orthorhombic Ba2SrTi3O9 in Cmmm, uniaxially strained by -2.25% along [001] by MACE-MPA-0+D3(BJ) (machine-learned potential) => atomic volume 12.5 Å3/atom
WGe2SiO8 in Immm by DFT (PBE) => a-axis length 5.967 angstrom, cell length b 6.278 angstrom, length of lattice vector c 6.367 angstrom, calculated density 6.756 g/cm^3, average nearest-neighbor distance 1.876 angstrom, shortest O nearest-neighbour distance 1.798 angstrom
ScAg2 in I4/mmm by DFT (LDA) => atomic volume 17.3 Å3/atom
TiNbGeSi3 in C222, on the lattice of TiZrGeSi3 by DFT (PBEsol) => average nearest-neighbor distance 2.608 angstrom, mean distance d_avg of the 10 nearest atoms from the Nb site 2.767 angstrom
cubic BN in F-43m by DFT (r2SCAN) => static εr 6.9; vs experimental value: static permittivity = 7.1 (300 K, infrared reflectivity)
ZrO2 in Pca21, +1% biaxial strain in the (100) plane by rigid-ion Morse (force field) => strain energy per atom 3.781 meV/atom, mean biaxial stress (tension positive) 5.263 GPa
tetragonal Na2Zn2CS in P4mm by SevenNet-l3i5 (machine-learned potential) => lowest zone-centre optic mode frequency (negative when imaginary) 43.55 cm^-1
Ga4PAs3 in P-4m2 by PET-MAD-S 1.6 (machine-learned potential) => formation energy from the elements -0.46 eV/atom
tetragonal Pb2CdCl6 in I4/mmm by PET-OMAD-S (machine-learned potential) (remark: without LO-TO splitting) => highest-frequency Γ mode without LO–TO splitting 263 cm^-1
tetragonal VNbC2 in P4/mmm by PET-OMat-S (machine-learned potential) => atomic volume 10.4 Å3/atom
orthorhombic TiSn3O8 in Immm, uniaxially strained by -4.5% along [100] by rigid-ion Morse (force field) (remark: without LO-TO splitting) => highest-frequency Γ mode without LO–TO splitting 890 cm^-1
α-Ti, +0.8% equibiaxial strain in (0001) by revTPSS => atomic volume 17.1 Å3/atom; vs experimental value: unstrained Ti (P63/mmc): volume = 17.66 Å³/atom (diffraction)